{"formula": "w-BN", "sg": "P63mc", "case": "(10-10) surface, 19.9 Å film", "xc": "non-SCC DFTB+LJ (tight binding)", "surface energy [J/m2]": 1.17}
{"formula": "Cd1 H4 Mg1 O4", "sg": "C2/m, monoclinic", "xc": "PBEsol+D3(BJ)", "V/N [Å3/atom]": 8.4}
{"formula": "Au (gold)", "case": "(001) surface plane, 8.2 Å slab", "xc": "PBEsol", "electronic DOS in a window of about ±0.2 eV centered on the Fermi energy [states/eV per atom]": 0.283}
{"formula": "chalcopyrite zinc tin diphosphide", "case": "(110) surface plane, 6.0 Å slab", "xc": "PBEsol", "CBM depth below vacuum [eV]": 5.09, "lab value": "ZnSnP2 (chalcopyrite, I-42d): electron affinity 4.25 eV"}
{"formula": "CdP2", "sg": "Pna21", "case": "neutral P interstitial, 24-atom cell", "xc": "HSE06+D3(BJ)", "remark": "doubtful", "calculated maximum bandgap in the neighbourhood of the Fermi energy [eV]": 0.770, "net spin magnetisation per cell [μ_B]": 0.000, "largest local spin magnetic moment μ_spin [μ_B]": 0.000, "lab value": "undoped CdP2 (phase not stated): band gap 1.93 eV (approximate)"}
{"formula": "Co3 Fe1 Ni3 Pt1", "sg": "C2/m, monoclinic", "xc": "PBE", "electronic DOS in a window of about ±0.4 eV centered on the Fermi energy [states/eV per atom]": 1.051, "spin polarization near EF [%]": -58.85, "largest local spin magnetic moment μ_spin [μ_B]": 2.807}
{"formula": "Ba1 Mo1 S4", "sg": "I41/a, tetragonal", "case": "(001) surface plane, 16.2 Å slab", "xc": "r2SCAN", "calculated band gap [eV]": 1.40}
{"formula": "SnSiO4", "sg": "P-421m", "case": "neutral Si vacancy, 24-atom cell, from the pure elements", "xc": "PBE+D3(BJ)", "remark": "doubtful: it includes the strain energy of another functional's geometry", "formation enthalpy [eV]": 13.03}
{"formula": "perovskite-type RbNbO3", "sg": "Amm2", "xc": "PBEsol", "cell parameter a [Å]": 3.984, "lattice parameter b [Å]": 5.794, "unit-cell parameter c [Å]": 5.821, "lab value": "a = 3.994, b = 5.822, c = 5.865 Å (orthorhombic perovskite, single crystal, 293 K, single-crystal XRD, on the paper's own axes)"}
{"formula": "InP (indium monophosphide)", "case": "(110) surface plane, 16.8 Å slab", "xc": "HSE06@PBE", "VBM depth below vacuum [eV]": 5.57, "lab value": "ionisation energy 5.77 eV (single crystal, (110) face, 1x1 surface)"}
{"formula": "In1 N2 Sc1", "sg": "P4/mmm, tetragonal", "case": "(110) surface plane, 9.1 Å slab", "xc": "HSEsol", "calculated min. direct gap [eV]": 1.588}
{"formula": "Hg3Te2Br2", "sg": "I213", "case": "Sb substituting for Te, 1 in 8", "xc": "PBE", "largest local spin magnetic moment μ_spin [μ_B]": 0.381}
{"formula": "Mo1 Sn2", "sg": "P6222, hexagonal", "case": "(0001) surface plane, 12.3 Å slab", "xc": "HSEsol", "work function φ [eV]": 3.97}
{"formula": "tetragonal YOCl", "sg": "P4/nmm", "case": "(100) surface, 3.9 Å film", "xc": "PBEsol", "VBM depth below vacuum [eV]": 7.12}
{"formula": "ZrNCl", "sg": "R-3m", "case": "sheet, 1 layer", "xc": "r2SCAN+rVV10", "hole effective mass mh* harmonically averaged over directions [mₑ]": 2.290}
{"formula": "Mg3CdMn2O6", "sg": "Cm", "xc": "PBEsol", "electronic DOS in a window of about ±0.4 eV centered on the Fermi energy [states/eV per atom]": 0.084, "spin polarization near EF [%]": 65.48, "largest local spin magnetic moment μ_spin [μ_B]": 4.325}
{"formula": "S4 Ta1 W1", "sg": "P-6m2, hexagonal", "case": "neutral tungsten vacancy defect, supercell of 24 atoms", "xc": "PBE+D3(BJ)", "average outward movement of the atoms coordinating the defect site [Å]": 0.036, "maximum host-atom displacement [Å]": 0.084}
{"formula": "Al1 As4 Ga5 Sb2", "sg": "P1, triclinic", "xc": "r2SCAN", "V/N [Å3/atom]": 24.7}
{"formula": "Al1 Cu4", "sg": "R-3m, rhombohedral", "case": "(10-11) surface plane, 9.0 Å slab", "xc": "r2SCAN", "electronic DOS in a window of about ±0.2 eV centered on the Fermi energy [states/eV per atom]": 0.330}
{"formula": "HfPtSi", "sg": "Pnma", "case": "neutral Hf interstitial, 24-atom cell", "xc": "LDA", "calculated energy gap between occupied and unoccupied states [eV]": 0.000}
{"formula": "Cl3 Cs1 Li2", "sg": "Cmcm, orthorhombic", "case": "substitutional cadmium impurity at the lithium site, 1 of 8 replaced", "xc": "HSE06", "calculated maximum bandgap in the neighbourhood of the Fermi energy [eV]": 3.578, "calculated energy gap between occupied and unoccupied states [eV]": 1.259, "net spin magnetisation per cell [μ_B]": 1, "largest local spin magnetic moment μ_spin [μ_B]": 0.299}
{"formula": "Hf1 S1 Se1", "sg": "P-6m2, hexagonal", "case": "neutral sulfur vacancy defect, supercell of 24 atoms", "xc": "PBE+D3(BJ)", "electronic DOS in a window of about ±0.4 eV centered on the Fermi energy [states/eV per atom]": 0.192}
{"formula": "HfPtS2Se2", "sg": "Pm", "xc": "MACE-MPA-0+D3(BJ) (machine-learned potential)", "enthalpy of formation [eV atom⁻¹]": -0.88}
{"formula": "rock-salt AlAs", "sg": "Fm-3m", "case": "(001) surface, 7.9 Å film", "xc": "PBEsol+SOC", "electronic DOS in a window of about ±0.2 eV centered on the Fermi energy [states/eV per atom]": 0.534}